- SrAl2TiO6 (P4/mmm), on the lattice of SrAl2ZrO6: DFT (PBE) electron effective mass 0.96 m_e
- ordered Mg0.5Cd0.25Zn0.25Te (Cm): DFT (PBE) hole mass (harmonic mean over directions) 0.317 m_e, energy relative to the Pm order with 46% unlike pairs -0.646 meV/atom
- ScGaO3 (P63/mmc), -1.2% biaxial strain in the (11-20) plane: DFT-LDA energy relative to the unstrained cell 2.945 meV/atom, mean in-plane stress, positive in tension -3.645 GPa
- ordered Sn0.375Si0.125Ge0.5 (P3m1): DFT (PBE) volume 28 Å³/atom
- WO2Cl (P4/mmm), -0.8% (001) biaxial strain: DFT-LDA volume 16 Å³/atom
- NiPt2IrSi4 (Pm), +3% (100) biaxial strain: DFT (PBEsol) volume 15 Å³/atom
- AlAg (P-6m2), +1.6% [0001] uniaxial strain: DFT (PBE) volume 17 Å³/atom [measured: unstrained AlAg (R-3m): volume = 17.18 Å³/atom (diffraction)]
- AuMnSb (P4/nmm): DFT (PBEsol) (remark: not the ground state) calculated band gap 0.0 eV